Simulation summary

Cd2HgS3 (space group P3m1), +2% biaxial strain in the (0001) plane / DFT (LDA) (remark: without LO-TO splitting) / top optical phonon: 291 cm-1
HfO₈Zr₃ (space group #111), +2% biaxial (001) strain at constant perpendicular cell length / DFT-PBEsol (remark: without LO-TO splitting) / top optical phonon: 676 cm-1
HfO₄Si (space group #65), sheared by +3% between the [010] and [100] axes / DFT-PBEsol (remark: without LO-TO splitting) / top optical phonon: 852 cm-1; vs experiment: unstrained HfO4Si (I41/amd): highest zone-centre phonon = 1018 cm⁻¹ (Raman spectroscopy)
1T-HfSe2 (space group P-3m1) / r²SCAN+rVV10 (remark: without LO-TO splitting) / top optical phonon: 221 cm-1
Na3TaNb2O9 (space group Amm2) / MACE-MPA-0 (machine-learned potential) (remark: without LO-TO splitting) / top optical phonon: 880 cm-1
GaAl2N3 (space group Cmc21), -2.4% biaxial strain in the (001) plane / DFT-PBEsol (remark: without LO-TO splitting) / top optical phonon: 821 cm-1
AsB (space group #194), -1.5% biaxial strain parallel to (0001) / GFN1-xTB (tight binding) (remark: without LO-TO splitting) / top optical phonon: 929 cm-1; vs experiment: unstrained AsB (zinc blende, F-43m): highest zone-centre phonon = 697.7 cm⁻¹ (single crystal, Raman spectroscopy)
TiPbCSn (space group P3m1) / MACE-MPA-0 (machine-learned potential) (remark: without LO-TO splitting) / top optical phonon: 554 cm-1
β-AlCo, -0.5% biaxial strain parallel to (001) / EAM (force field) (remark: without LO-TO splitting) / top optical phonon: 293 cm-1
AlO₃Y (space group #156) / revPBE (remark: doubtful: it relaxed to a cell whose proportions differ from the given one's by over 8%; without LO-TO splitting) / top optical phonon: 781 cm-1
hexagonal SZn, +1% biaxial strain parallel to (0001) / PET-MAD-S 1.6 (machine-learned potential) (remark: without LO-TO splitting) / top optical phonon: 332 cm-1; vs experiment: unstrained SZn (F-43m): highest zone-centre phonon = 277 cm⁻¹ (Raman scattering at room temperature)
As₃In₄P (space group #215) / DFT (r2SCAN) (remark: without LO-TO splitting) / top optical phonon: 297 cm-1